Computed values

| crystal | space group | system | theory | remark | highest phonon wavenumber at q = 0 (without LO–TO splitting) [cm-1] | measured |
|---|---|---|---|---|---|---|
| In3PAsSb | Cm | - | SevenNet-0 (machine-learned potential) | without LO-TO splitting | 276 | - |
| ordered Mg0.2Zn0.8O | Cm | - | MACE-MPA-0 (machine-learned potential) | without LO-TO splitting | 533 | - |
| ordered Cd0.8Zn0.2O | I4/mmm | - | PBE | without LO-TO splitting | 515 | - |
| GaBAsSb | P3m1 | - | PBEsol | without LO-TO splitting | 711 | - |
| ordered NiGe0.125Si0.875 | R3 | - | SevenNet-l3i5 (machine-learned potential) | without LO-TO splitting | 364 | - |
| quartz (SiO2) | P3_221 | (0001) biaxial strain, ε = +2% | PET-OMAD-S+D3(BJ) (machine-learned potential) | without LO-TO splitting | 1122 | unstrained SiO2 (P3221): highest zone-centre phonon 1157 cm⁻¹ (1.5 K, infrared reflectivity fit) |
| osbornite (TiN) | - | ε_[001] = -2%, uniaxial | PET-OMat-S (machine-learned potential) | without LO-TO splitting | 542 | - |
| MgGeSe2 | P3m1 | - | PET-MAD-S 1.6 (machine-learned potential) | without LO-TO splitting | 228 | - |
| AgCo2 | P-3m1 | - | r2SCAN | without LO-TO splitting | 260 | - |
| MgSnN2 | P3m1 | - | PBE | without LO-TO splitting | 639 | - |
| B2 YRh | - | - | PBEsol | without LO-TO splitting | 146 | - |
| MgCu2-type ZrW2 | - | (001) biaxial strain, ε = -2.4% | MACE-MPA-0 (machine-learned potential) | without LO-TO splitting | 203 | - |
| NbP | P-6m2 | constrained to the MoP lattice | PBEsol | without LO-TO splitting | 430 | unstrained NbP (non-centrosymmetric body-centred tetragonal (NbAs type), I41md): highest zone-centre phonon 389.2 cm⁻¹ (single crystal, 300 K, polarized micro-Raman) |
| corundum-type In2O3 | - | (0001) biaxial strain, ε = +3.6% | PBE | without LO-TO splitting | 523 | In2O3 (R-3c): highest zone-centre phonon 590 cm⁻¹ (the highest Raman-active mode, of Eg symmetry, at room temperature, by Raman scattering, on a powder) |
| CdZrO2Se | P4/mmm | - | PET-OMat-S (machine-learned potential) | without LO-TO splitting | 479 | - |
| hcp Mg | P6_3/mmc | - | MACE-MPA-0 (machine-learned potential) | without LO-TO splitting | 222 | highest zone-centre phonon 7.23 THz (hcp, 290 K, Γ3+ mode, from force-constant fit to measured phonon data) |
| fluorite-type PtGa2 | Fm-3m | - | PBE | without LO-TO splitting | 162 | - |
| HfTe2 | P-3m1 | - | optB88-vdW | without LO-TO splitting | 165 | - |
| PbMgSe2 | P3m1 | - | PBE | without LO-TO splitting | 254 | - |
| Sb2GaP2As | P3m1 | - | WC | without LO-TO splitting | 370 | - |
| YAlN2 | P4/mmm | constrained to the YScN2 lattice | PBE | without LO-TO splitting | 520 | - |
| TiO2 | Fm-3m | on the lattice of ZrO2 | PBEsol | without LO-TO splitting | 445 | unstrained TiO2 (rutile, P42/mnm): highest zone-centre phonon 826 cm⁻¹ (single crystal, B2g mode) |
| KF | Fm-3m | ε_[001] = -2%, uniaxial | PBEsol | without LO-TO splitting | 217 | unstrained KF (Fm-3m): highest zone-centre phonon 185.8 cm⁻¹ |
| ZrN | P6_3/mmc | - | PBE | without LO-TO splitting | 619 | - |